[PW91] M'-YTaO4 (P2/c): theoretical direct band gap = 4.430 eV; vs experiment: YTaO4 (C2/c): optical gap = 5.0 eV (single crystal, absorption edge from Tauc plots of polarized transmittance)
[PBE+D3(BJ)] CsCl-type CsI (Pm-3m), (110) surface, 15.9 Å film: theoretical direct band gap = 3.510 eV; vs experiment: CsI (B2 (CsCl type), Pm-3m): band gap = 6.4 eV (at zero pressure)
[HSEsol] antimony sulfide (R-3m), free-standing 2D crystal, layer count 1: theoretical direct band gap = 1.347 eV; vs experiment: bulk Sb2S3 (Pnma): smallest direct gap = 1.72 eV (single crystal, optical absorption)
[PW91] TeO2, (001) film, about 9 Å thick, with Si for the outermost Te: theoretical direct band gap = 3.378 eV
[PBE] CsRbSnF6 (P3m1): theoretical direct band gap = 5.629 eV
[HSE06@PBE] InGaSeTe (P3m1) (remark: doubtful: the gap is so narrow that the bands may be crossed or inverted): theoretical direct band gap = 0.177 eV
[PBE+D3(BJ)] InGa2P3(11-20) surface (P3m1), thickness t = 5.9 Å: theoretical direct band gap = 0.723 eV
[PBE0@PBE] Ba2HF3(11-20) surface (R3m), thickness t = 8.7 Å: theoretical direct band gap = 4.903 eV
[HSE06@PBE] Na4OBr2(001) surface (I4/mmm), thickness t = 7.3 Å: theoretical direct band gap = 3.772 eV
[LDA] 4H-SnS2 (P63mc), sheet, 2 layers: theoretical direct band gap = 1.498 eV; vs experiment: bulk SnS2 (P-3m1): smallest direct gap = 2.88 eV (optical measurement)
[PBE] hexagonal indium nitride(11-20) surface, thickness t = 7.2 Å: theoretical direct band gap = 0.629 eV; vs experiment: bulk InN (P63mc): band gap = 0.7 eV (approximate)
[HSE06] aluminium phosphate(001) surface (P21), thickness t = 9.0 Å: theoretical direct band gap = 5.440 eV